Computed values

## monoclinic Ni₆Pt₂GeSi₃ (#6)
AM05 results
remark: doubtful: it includes the strain energy of another functional's geometry
ΔEf: -0.58 eV atom⁻¹

## PC2N (P2221)
rSCAN results
remark: doubtful: it includes the strain energy of another functional's geometry
ΔEf: 0.94 eV atom⁻¹

## tetragonal HfZrSr₂O₆ (#99)
GGA-PBEsol results
mean atomic volume: 14.0 Å^3/atom

## cubic TiYO₃ (#221), lattice parameters set to YAlO₃ values
GGA-PBE results
density of electronic states g(E) within roughly 0.2 eV on either side of the Fermi level: 0.320 states/eV per atom

## Ag2Sb8O21 (C2/m)
SevenNet-l3i5 (machine-learned potential) results
mean atomic volume: 12.0 Å^3/atom

## VTiSi2 (Cmmm), +1.5% uniaxial strain along [001]
GGA-PBEsol results
mean atomic volume: 13.4 Å^3/atom

## TiFeO3 (R3c)
revTPSS results
largest atomic spin magnetic moment: 3.637 μ_B
measured: TiFeO3 (ilmenite, R-3): ordered moment = 4 μB (for Fe)

## tetragonal SnZrHf₂O₈ (#115)
SevenNet-l3i5 (machine-learned potential) results
minimum optical phonon frequency ω_min at the Γ point (imaginary modes negative): -46.55 cm-1

## trigonal GeBi₂Sb₂Te₇ (#164), under uniaxial strain of +1.5% in the [112̄0] direction
LDA results
calculated Eg^dir: 0.150 eV

## Na3AgS2 (Ibam), +0.5% biaxial strain in the (001) plane
RPBE results
mean atomic volume: 25.3 Å^3/atom
measured: unstrained Na3AgS2 (Ibam): volume = 23.06 Å³/atom (diffraction)

## ZnCd2WN4 (Pc), +1.5% biaxial strain in the (001) plane
r²SCAN results
maximum first-shell bond length around tungsten: 1.893 Å
εzz (z normal to the (001) plane): -1.547 %

## AgMgN (P63/mmc)
r²SCAN results
remark: doubtful
density of electronic states g(E) within roughly 0.2 eV on either side of the Fermi level: 0.138 states/eV per atom